Simulation summary

DFT (r2SCAN) gives Al3NiZr2 (R-3m, No. 166) a maximum local moment m_max of 0.43 Bohr magnetons, a magnetization of 0.00 T, a modulus of the electron spin polarization P(EF) of 0.0 % and a lowest energy among non-FM spin configurations, referenced to FM of -10 meV per magnetic atom. DFT-PBE predicts that Cr2GaSe4 (Fd-3m, No. 227) has a maximum local moment m_max of 2.95 Bohr magnetons, a magnetization of 0.47 T, a modulus of the electron spin polarization P(EF) of 3 % and a lowest energy among non-FM spin configurations, referenced to FM of 33 meV per magnetic atom. DFT (r2SCAN) gives MoCrSb2O6 (R3, No. 146) a maximum local moment m_max of 2.27 Bohr magnetons, a magnetization of 0.00 T and a lowest energy among non-FM spin configurations, referenced to FM of -242 meV per magnetic atom. DFT (r2SCAN) gives VCoO3 (C2/m, No. 12) a maximum local moment m_max of 2.45 Bohr magnetons, a magnetization of 0.00 T and a lowest energy among non-FM spin configurations, referenced to FM of -46 meV per magnetic atom. r2SCAN+rVV10 predicts that GdLi3H6 (R-3, No. 148) (remark: the magnetic order is undecided) has a maximum local moment m_max of 6.83 Bohr magnetons, a magnetization of 0.76 T and a lowest energy among non-FM spin configurations, referenced to FM of 0.0 meV per magnetic atom. DFT-PBE predicts that ScZrCoZn (F-43m) has a maximum local moment m_max of 0.78 Bohr magnetons, a magnetization of 0.00 T, a modulus of the electron spin polarization P(EF) of 0.0 % and a lowest energy among non-FM spin configurations, referenced to FM of -12.6 meV per magnetic atom. DFT (r2SCAN) gives CsO3 (P2_1/c, No. 14) (remark: the magnetic order is undecided) a maximum local moment m_max of 0.29 Bohr magnetons, a magnetization of 0.00 T and a lowest energy among non-FM spin configurations, referenced to FM of 0.0 meV per magnetic atom. DFT (r2SCAN) gives Mo3S4 (P63/m) a maximum local moment m_max of 0.25 Bohr magnetons, a magnetization of 0.10 T, a modulus of the electron spin polarization P(EF) of 61 % and a lowest energy among non-FM spin configurations, referenced to FM of 3 meV per magnetic atom. r2SCAN+U gives NiCrO(AsO4) (C2/c) a maximum local moment m_max of 2.44 Bohr magnetons, a magnetization of 0.13 T and a lowest energy among non-FM spin configurations, referenced to FM of -14.1 meV per magnetic atom. DFT (r2SCAN) predicts that OsCrSr2O6 (I4/m, No. 87) has a maximum local moment m_max of 2.21 Bohr magnetons, a magnetization of 0.00 T and a lowest energy among non-FM spin configurations, referenced to FM of -273 meV per magnetic atom. Experiment gives OsCrSr2O6 (R-3) an ordered moment of 2.03 μB (for Cr, 2 K, neutron powder diffraction) and a saturation moment per atom of 0.022 μB (polycrystal, 4.5 K, vibrating-sample magnetometry up to 35 T). r2SCAN+U gives TiNiCsOF5 (Imma, No. 74) a maximum local moment m_max of 1.75 Bohr magnetons, a magnetization of 0.00 T and a lowest energy among non-FM spin configurations, referenced to FM of -7 meV per magnetic atom. DFT (r2SCAN) gives MnLa2N3 (Immm, No. 71) a maximum local moment m_max of 2.93 Bohr magnetons, a magnetization of 0.00 T and a lowest energy among non-FM spin configurations, referenced to FM of -160 meV per magnetic atom. DFT-PBE predicts that SnPdMnLi (F-43m, No. 216) has a maximum local moment m_max of 3.87 Bohr magnetons, a magnetization of 0.73 T, a modulus of the electron spin polarization P(EF) of 58 % and a lowest energy among non-FM spin configurations, referenced to FM of 114 meV per magnetic atom. r2SCAN+U gives MoCrFe2O6 (R3, No. 146) a maximum local moment m_max of 3.89 Bohr magnetons, a magnetization of 0.44 T and a lowest energy among non-FM spin configurations, referenced to FM of -193.7 meV per magnetic atom. DFT (r2SCAN) gives CuK2Cl2F2 (I4/mmm, No. 139) (remark: the magnetic order is undecided) a maximum local moment m_max of 0.68 Bohr magnetons, a magnetization of 0.09 T, a modulus of the electron spin polarization P(EF) of 100 % and a lowest energy among non-FM spin configurations, referenced to FM of 0.0 meV per magnetic atom. r2SCAN+U predicts that VCuF5 (C2/c, No. 15) has a maximum local moment m_max of 1.43 Bohr magnetons, a magnetization of 0.00 T and a lowest energy among non-FM spin configurations, referenced to FM of -74 meV per magnetic atom.